First-principles data

| Compound | Symmetry | Case | Theory | Calculated band gap [eV] | observed |
|---|---|---|---|---|---|
| A15 V3Au | Pm-3n | -1% uniaxial strain along [110] | PBEsol | 0.00 | unstrained V3Au (A15, Pm-3n): band gap = 0 eV (a metal, no gap) |
| Nb5W2 | R-3m | on the lattice of V5W2 | r2SCAN+D3(BJ)-ATM+SOC | 0.00 | - |
| orthorhombic N$_{6}$TaTiZr$_{4}$ | #38 | -1% (100) biaxial strain | PBEsol+DMFT | 0.00 | - |
| monoclinic CrF$_{5}$Mg | #15 | moments alternating up-down-up-down | r2SCANh | 4.45 | - |
| trigonal AsGa$_{3}$PSb | #156 | -2% uniaxial deformation along [0001] | HSE06 | 0.36 | - |
| trigonal CuPd$_{2}$Sc$_{3}$ | #164 | - | HSE06 | 0.00 | - |
| double perovskite GeLa$_{2}$MgO$_{6}$ | - | ε$_{biax}$ = -3% in the (0001) plane, all other strains zero | HSE06 | 5.95 | - |
| orthorhombic Mo$_{9}$Ta$_{2}$Ti | #71 | - | HSEsol | 0.00 | - |
| rhombohedral BGaIn$_{3}$Sb$_{5}$ | #160 | - | HSE06 | 0.00 | - |
| orthorhombic Pb$_{2}$SeTe | #31 | - | HSE12 | 1.04 | PbSe0.5Te0.5 (alloy, Fm-3m): band gap = 0.3 eV (300 K, optical gap) |
| orthorhombic GeLa$_{4}$Si$_{3}$ | #25 | -0.75% (001) biaxial strain | HISS | 0.00 | - |
| β-Li3TaO4 | C2/c | +1% uniaxial strain along [001] | r²SCAN | 5.08 | unstrained Li3TaO4 (C2/c): smallest direct gap = 4.85 eV (diffuse reflectance) |
| tetragonal Ru$_{8}$Ta | #139 | -0.5% uniaxial deformation along [001] | r²SCAN | 0.00 | - |
| triclinic H$_{16}$O$_{4}$P$_{2}$Sn$_{6}$ | #2 | - | TM | 2.77 | - |
| trigonal Hf$_{2}$S$_{5}$TaTe | #156 | -0.8% (0001) biaxial strain | HSE06+D3(BJ) | 0.00 | - |
| monoclinic As$_{6}$S$_{2}$Te$_{7}$ | #12 | - | HSE06+D3(BJ) | 0.43 | - |